First-principles data

orthorhombic LuLaO3 was studied in DFT-PBEsol (remark: without LO-TO splitting), where its highest phonon wavenumber at q = 0 (without LO–TO splitting) equals 624 cm⁻¹.

Within WC, SrLa2ZrO6 (strontium lanthanum zirconium oxide) (space group R3) is found to have a directionally averaged hole effective mass (harmonic mean) of 2.034 m_e.

Within DFT-HSE06, NaAlAsH (space group P63mc) (remark: without LO-TO splitting) is found to have a highest phonon wavenumber at q = 0 (without LO–TO splitting) of 1669 cm⁻¹.

SiGe (space group P63mc) was studied in PBE0-1/3, where its volume per atom equals 21.2 Å³/atom.

Within PET-MAD-S 1.6 (machine-learned potential), ordered La3CuSi0.5Ge0.5Se7 (space group P3) is found to have an isotropic aggregate VS of 2.060 km/s and an elastic Debye temperature θD of 231.7 K.

Within DD-r2SCANH, ordered Ga0.25Sc0.25In0.5N (space group Cm) is found to have a computed direct gap Eg,dir of 2.864 eV.

Within DFT-PBEsol, La2YCd intermetallic (space group P4/mmm) is found to have an average band velocity magnitude at EF of 2.851 10⁵ m/s, a Hill-averaged shear modulus GH of 21.26 GPa, an E_Hill of 54.54 GPa, an elastic constant C11 of 66.59 GPa, an elastic constant C12 of 18.36 GPa and an elastic constant C13 of 36.11 GPa.

CdAl2S4 (cadmium aluminum sulfide) (space group P-42m) was studied in MACE-MPA-0 (machine-learned potential), where its volume per atom equals 23.1 Å³/atom. In experiments on CdAl2S4 (I-4), the volume is 22.82 Å³/atom (diffraction).

Within DFT-PBEsol, Mg2In intermetallic (space group Immm) is found to have a Poisson's ratio (Voigt–Reuss–Hill average) of 0.321, a polycrystalline P-wave velocity of 4.071 km/s, an isotropic aggregate VS of 2.089 km/s and an elastic Debye temperature θD of 247.3 K.

BTe (space group R-3m) was studied in r2SCAN+D3(BJ) (remark: without LO-TO splitting), where its highest phonon wavenumber at q = 0 (without LO–TO splitting) equals 1000 cm⁻¹.

ordered InAs0.75P0.25 (space group Cm) was studied in PET-MAD-S 1.6 (machine-learned potential), where its lowest Γ-point phonon frequency excluding acoustic modes (imaginary reported as negative) equals 48.71 cm⁻¹.

NaSrAlF6 (space group P312) was studied in optB88-vdW, where its computed direct gap Eg,dir equals 6.917 eV.

Ba3FeNb2O9 (barium iron niobium oxide) (space group P-3m1) was studied in DFT (LDA), where its net magnetization equals 0.27 μB per atom.

Rb3LaBr6 (rubidium lanthanum bromide) (space group C2/m) was studied in DFT-r2SCAN, where its mass per unit volume equals 3.368 g cm⁻³, its mean nearest-neighbor separation equals 3.088 angstrom, its length of lattice vector a equals 14.28 angstrom, its lattice parameter b equals 8.420 angstrom, its c equals 8.554 angstrom and its angle between the a and c axes of the conventional cell equals 123.0 deg.

ordered Mg0.5Cd0.5S (space group Pc) was studied in RS-DDH, where its computed energy band gap equals 3.25 eV.

CaAuAs (calcium gold arsenide) (space group P63mc) was studied in PET-OMAD-S (machine-learned potential), where its Hill-averaged shear modulus GH equals 31.66 GPa, its E_Hill equals 80.18 GPa, its elastic constant C11 equals 141.8 GPa, its elastic constant C12 equals 67.91 GPa, its elastic constant C13 equals 22.62 GPa and its elastic constant C33 equals 64.83 GPa.

Within PET-MAD-S 1.6 (machine-learned potential), Sc4Zn3Al intermetallic (space group R-3m) is found to have an elastic constant C44 of 38.87 GPa, a Poisson's ratio (Voigt–Reuss–Hill average) of 0.246, a polycrystalline P-wave velocity of 5.419 km/s, an isotropic aggregate VS of 3.147 km/s and an elastic Debye temperature θD of 391.2 K.

Within SevenNet-l3i5 (machine-learned potential), In3AlAs2Sb2 (space group Cmm2) (remark: without LO-TO splitting) is found to have a highest phonon wavenumber at q = 0 (without LO–TO splitting) of 308 cm⁻¹.

Ru2CoAl3 (space group P4/mmm) was studied in OFR2, where its volume per atom equals 12.6 Å³/atom.

CaPdAg4 intermetallic (space group F-43m) (+1% biaxial strain in the (111) plane) was studied in DFT-r2SCAN, where its mean density of states in a window of roughly ±0.2 eV centred on EF equals 0.265 states/eV per atom, its E_strain equals 1.585 meV/atom and its mean biaxial stress (tension positive) equals 1.308 GPa.

Within DFT-PBEsol, TaZrCrMo3 intermetallic (space group R3m) (on the lattice of HfZrCrMo3) (remark: without LO-TO splitting) is found to have a highest phonon wavenumber at q = 0 (without LO–TO splitting) of 345 cm⁻¹.

Within SevenNet-0 (machine-learned potential), Cs3Br2I (space group P-3m1) (remark: without LO-TO splitting) is found to have a highest phonon wavenumber at q = 0 (without LO–TO splitting) of 73 cm⁻¹.

Within DFT-PBEsol, Ti2CN4 (space group P-3m1) is found to have a computed energy band gap of 0.91 eV.

KCu3O2 (space group P-3m1) was studied in DFT-PBEsol, where its bulk elastic modulus equals 20 GPa.

Within DFT (LDA), CrRh3 (space group P63/mmc) is found to have a mean density of states in a window of roughly ±0.2 eV centred on EF of 1.097 states/eV per atom, a DOS spin polarization near EF of 13.85 % and a maximum spin magnetic moment on a single atom of 0.357 Bohr magnetons.

antiperovskite AlLa3C was studied in SCAN, where its mean density of states in a window of roughly ±0.4 eV centred on EF equals 0.692 states/eV per atom.

Nb3Al5 intermetallic (space group Cmmm) was studied in DFT-PBEsol, where its formation energy equals -0.31 eV/atom.

Within SevenNet-l3i5 (machine-learned potential), Pb2Sn2ZnTe5 (lead tin zinc telluride) (space group P3m1) is found to have a volume per atom of 33.8 Å³/atom.

Within DFT-PBEsol, Ir5Al4Ge (iridium aluminum germanide) (space group P4/mmm) (+2% uniaxial strain along [110], other dimensions held) is found to have a uniaxial stress σ (positive in tension) of 6.457 GPa.

ZrHf2S2Se4 (space group C2/m) was studied in rVV10, where its volume per atom equals 24.9 Å³/atom.

Within DFT-HSE06, CdAg2SiSe4 (space group I-42m) (-0.5% uniaxial strain along [001]) is found to have a lowest Γ-point phonon frequency excluding acoustic modes (imaginary reported as negative) of 33.42 cm⁻¹.

Ba2AgP (barium silver phosphide) (space group R-3m) was studied in DFT (LDA), where its CBM effective mass equals 0.25 m_e.